DFT results

formula & space group & system & theory & remark & result & experiment \\
\hline
zinc-blende boron monophosphide & - & neutral point defect V$_{\mathrm{P}}$, supercell of 54 atoms, under phosphorus-rich conditions & rSCAN & doubtful: it includes the strain energy of another functional's geometry & formation energy 5.76 eV & - \\
Pt3Hg & Pm-3m & (111) surface, 6.9 Å film & r2SCAN meta-GGA & - & surface energy 1.15 J/m² & - \\
TiNbC$_2$ & P4/mmm & (110) slab, 4.4 Å slab & WC & - & work function 3.54 eV & - \\
trigonal K2PtF6 (potassium hexafluoroplatinate(IV)) & P-3m1 & Rb substituting for K, 1 out of 12 & DFT-LDA & doubtful: it includes the strain energy of another functional's geometry & substitution energy 0.03 eV & - \\
zirconium silicon telluride (ZrSiTe) & P4/nmm & 2D sheet, 1 layer thick & rev-vdW-DF2 & - & calculated band gap 0.00 eV & - \\
RuGe & Pm$\bar{3}$m & - & AM05 & - & shear modulus (Hill average) 86.89 GPa; Young's modulus (Hill average) 233.1 GPa; elastic constant C11 447.2 GPa; elastic constant C12 143.8 GPa; elastic constant C44 58.76 GPa; Poisson's ratio (Hill average) 0.341 & - \\
TaMo$_2$SnSe$_8$ & P$\bar{6}$m2 & - & r2SCAN meta-GGA & - & density of states within about 0.4 eV of the Fermi level 0.349 states/eV per atom & - \\
In$_2$AlAs$_3$ & Cm & point defect Hg$_{\mathrm{Al}}$, sublattice concentration 1/5 & TPSS & doubtful: it includes the strain energy of another functional's geometry & substitution energy 1.85 eV & - \\
ThRu$_2$B$_2$ & Fddd & (001) slab, 7.5 Å slab & GGA-PBEsol & - & calculated band gap 0.00 eV & - \\
orthorhombic ZnGeN2 & Pna21 & (100) surface, 10.9 Å film & GGA-PBEsol & - & surface energy 1.76 J/m² & - \\
body-centered cubic molybdenum & - & (110) slab, 4.5 Å slab & GGA-PBE & - & surface energy 2.69 J/m² & Mo (Im-3m): mean surface energy 2.6 J/m² \\
reidite (ZrSiO4) & I41/a & (001) surface, 10.6 Å film & rigid-ion Morse (force field) & - & surface energy 1.73 J/m² & - \\
TiMoN2 & P-3m1 & (10-10) surface, 9.8 Å film & r2SCAN+SOC & - & work function 4.19 eV & - \\
beta-InSe & P63/mmc & sheet, 2 layers & DFT-LDA & - & electron affinity 4.75 eV & InSe (layered, R3m): electron affinity 4.45 eV (few layers) \\
Al$_2$PAs & R3m & (11$\bar{2}$0) slab, 17.8 Å slab & revPBE & - & ionization energy 5.39 eV & - \\
Sn$_4$SeS$_3$ & Pm & 2D sheet, 2-layer slab & HSE06@PBE & - & calculated smallest direct gap 1.357 eV & SnS0.75Se0.25 (alloy, orthorhombic, Pnma): smallest direct gap 1.2 eV (film, UV-Vis transmission) \\
YAl$_3$N$_4$ & Pmmm & - & r2SCAN meta-GGA & - & formation energy -1.33 eV per atom & - \\
Pt4GeSi & C2/m & - & GGA-PBE & - & density of states within about 0.4 eV of the Fermi level 0.276 states/eV per atom & - \\
Au5CuSn6 & P-3m1 & (10-10) surface, 11.4 Å film & GGA-PBE & - & mean distance to the nearest neighbour 2.769 Å; distance between the film's outermost nuclei 9.781 Å; shortest distance between two atoms 2.613 Å & - \\
Ga4Al2N5P & P3m1 & neutral Ga vacancy (site 4 of 4), 36-atom cell & r2SCAN meta-GGA & doubtful & density of states within about 0.4 eV of the Fermi level 0.179 states/eV per atom & - \\
B20 CoSi & P213 & (001) surface, 11.0 Å film & DFT-LDA & - & work function 4.76 eV & CoSi (P213): work function 4.87 eV (polycrystal) \\
CdZn$_2$S$_2$Se & Imm2 & - & GGA-PBEsol & - & volume 22.0 Å³ per atom & - \\
SnSiTe & P4/nmm & - & rVV10 & - & density of states within about 0.4 eV of the Fermi level 0.475 states/eV per atom & - \\
GaAl$_5$Sb$_6$ & Pm & - & GGA-PBEsol & - & formation energy -0.11 eV per atom & - \\